Simulation summary

Q: What does DFT (PBEsol) give for rutile germanium(IV) oxide (P42/mnm) (+1% uniaxial strain parallel to [001]) (remark: without LO-TO splitting)?
A: The ω_max(Γ) is 816 cm⁻¹.
Measurements on unstrained GeO2 (rutile, P42/mnm) find a highest zone-centre phonon of 870 cm⁻¹ (single crystal, B2g, Raman).

Task: estimate the PET-OMAD-S (machine-learned potential) result for In4PbTe3 (I4/mcm) (remark: without LO-TO splitting).
Answer: ω_max(Γ) 104 cm⁻¹

Q: What does PET-OMat-S (machine-learned potential) give for α-lithium metagallate (R-3m) (-0.5% uniaxial strain parallel to [0001]) (remark: without LO-TO splitting)?
A: The ω_max(Γ) is 560 cm⁻¹.

Task: estimate the DFT (PBE) result for Ruddlesden-Popper Sr2TiO4 (I4/mmm) (remark: without LO-TO splitting).
Answer: ω_max(Γ) 537 cm⁻¹
Measurements on Sr2TiO4 (I4/mmm) find a highest zone-centre phonon of 578 cm⁻¹ (powder, Raman).